Ga₃AsSb₂ (P3m1) (+3.6% uniaxial strain along [1-100]) was studied in LDA, where its calculated Eg equals 0.00 eV. Within PBE, L12 TaRh₃ (remark: doubtful: it includes the strain energy of another functional's geometry) is found to have an enthalpy of formation of -0.59 eV atom⁻¹. Within PBE+D3(BJ), Si2CN4 (Aea2) (+3.6% biaxial strain in the (001) plane, other dimensions held) is found to have a directional harmonic mean hole mass ⟨1/mh*⟩⁻¹ of 1.721 m_e. Within PBE, Rb2SnI6 (Fm-3m) is found to have a D_calc of 4.165 g/cc, an avg. NN distance rNN of 3.192 Å, a unit-cell edge length a of 11.88 Å and an average first-shell bond length around the I site of 2.904 Å. When it is measured, a = 11.6 Å (K2PtCl6 type). Within PBEsol, FeCoTi₄O₈ (F4̄3m) is found to have a D_calc of 4.947 g/cc and a unit-cell edge length a of 8.354 Å. Within rigid-ion Morse (force field), NiO (nickel(II) oxide) (R3̄m) (+1% uniaxial strain along [11-20]) is found to have an average volume per atom of 9.2 Å³ per atom. As measured, unstrained NiO (Fm-3m) has a volume of 9.08 Å³/atom (diffraction). SnGeSi₄O₁₂ (C2) (at 4 GPa) was studied in PBEsol, where its longest Si–neighbour distance in the first coordination sphere equals 1.637 Å and its change in cell volume equals -9.765 %. Sr₂AlNbO₆ (strontium aluminum niobate) (P4/mmm) was studied in PBEsol, where its lowest q = 0 optical phonon frequency ν_opt (minus sign if imaginary) equals -45.92 cm^-1.